DFT results

formula; space group; case; functional; average volume per atom [Å^3/atom]; experiment
brizziite (sodium antimonate); -; (0001) biaxial strain, ε = +2.4%; DFT (PBE); 14.1; unstrained NaSbO3 (R-3): volume 12.92 Å³/atom (diffraction)
iridium monosilicide; Pm-3m, No. 221; -; DFT (PBE); 13.5; IrSi (Pnma): volume 13.99 Å³/atom (diffraction)
Ga2AlPAs2; Cm; -; PET-OMat-S (machine-learned potential); 22.7; -
Co5Cu; P-3m1, No. 164; (0001) biaxial strain, ε = +1.6%; DFT (PBE); 11.3; -